{"formula": "Ga₄BNP₄", "sg": "Cm, No. 8", "xc": "r2SCAN+D3(BJ)-ATM", "volume per atom [Å³/atom]": 16.3}
{"formula": "barium calcium tin telluride Ba₂CaSnTe₄", "sg": "P2/m, No. 10", "xc": "HSE06 hybrid DFT", "volume per atom [Å³/atom]": 37.9}
{"formula": "Zn₂PbGeAs₄", "sg": "C2, No. 5", "xc": "PBEsol+D3", "volume per atom [Å³/atom]": 24.0}
{"formula": "intermetallic NiAgPd₂In", "sg": "Cm, No. 8", "xc": "DFT (PBEsol)", "volume per atom [Å³/atom]": 15.6}
{"formula": "copper cadmium gallium selenide CuCd₂GaSe₄", "sg": "Pmn2₁, No. 31", "xc": "PET-OMAD-S+D3(BJ) (machine-learned potential)", "volume per atom [Å³/atom]": 23.8}
{"formula": "intermetallic Co₃NiCu₆", "sg": "C2, No. 5", "xc": "EAM (force field)", "volume per atom [Å³/atom]": 11.5}
{"formula": "intermetallic Hf₂Pt₃", "sg": "I4/mmm, No. 139", "xc": "r2SCAN+D3(BJ)", "volume per atom [Å³/atom]": 17.4}
{"formula": "cesium zinc arsenide Cs₄ZnAs₂", "sg": "R3̄m, No. 166", "xc": "HSE06 hybrid DFT", "volume per atom [Å³/atom]": 46.7}
{"formula": "Rb₅H₃Cl₂", "sg": "C2/m, No. 12", "xc": "DFT (PBEsol)", "volume per atom [Å³/atom]": 29.8}
{"formula": "PtPd4", "sg": "I4/m", "xc": "MACE-MPA-0 (machine-learned potential)", "volume per atom [Å³/atom]": 15.4}
{"formula": "potassium sodium phosphide K₂NaP", "sg": "Cmcm, No. 63", "xc": "DFT (PBEsol)", "volume per atom [Å³/atom]": 29.8}
{"formula": "La₂AsTe", "sg": "R3̄m, No. 166", "xc": "PET-OMAD-S (machine-learned potential)", "volume per atom [Å³/atom]": 30.8}
{"formula": "intermetallic FePt₅", "sg": "P4/mmm, No. 123", "xc": "MEAM (force field)", "volume per atom [Å³/atom]": 14.5}
{"formula": "Ni3Sb2As2", "sg": "P21/c", "xc": "PET-OMat-S (machine-learned potential)", "volume per atom [Å³/atom]": 17.4}
{"formula": "yttrium tantalum nitride YTaN₂", "sg": "Pnma, No. 62", "xc": "r2SCAN meta-GGA", "volume per atom [Å³/atom]": 12.5}
{"formula": "rubidium magnesium cadmium fluoride Rb₂MgCdF₆", "sg": "Fm3̄m, No. 225", "xc": "HSE06 hybrid DFT", "volume per atom [Å³/atom]": 15.4}
{"formula": "GaInAsSb", "sg": "P2/m, No. 10", "xc": "PET-OMAD-S (machine-learned potential)", "volume per atom [Å³/atom]": 28.9}
{"formula": "Y₉Al₃SO₂", "sg": "P3̄m1, No. 164", "xc": "HSE06 hybrid DFT", "volume per atom [Å³/atom]": 22.7}
{"formula": "A15 V₃Al", "xc": "r2SCAN meta-GGA", "volume per atom [Å³/atom]": 13.7}
{"formula": "Ba₄Zn₂PNAs₂", "sg": "Pm, No. 6", "xc": "PBEsol+D3(BJ)", "volume per atom [Å³/atom]": 26.7}
{"formula": "nickel selenide NiSe", "sg": "P4₂/mnm, No. 136", "observed": "NiSe (P63/mmc): volume 15.55 Å³/atom (diffraction)", "xc": "PET-OMat-S (machine-learned potential)", "volume per atom [Å³/atom]": 19.3}
{"formula": "ZrTeSe4", "sg": "C2/m", "xc": "r2SCAN+D3(BJ)", "volume per atom [Å³/atom]": 26.8}
{"formula": "scandium manganese lead silicide Sc₂Mn₂PbSi", "sg": "Imma, No. 74", "xc": "DFT (PBEsol)", "volume per atom [Å³/atom]": 17.6}
{"formula": "calcite LuBO₃", "sg": "R3̄c, No. 167", "observed": "volume 11.31 Å³/atom (diffraction)", "xc": "PET-OMat-S (machine-learned potential)", "volume per atom [Å³/atom]": 11.3}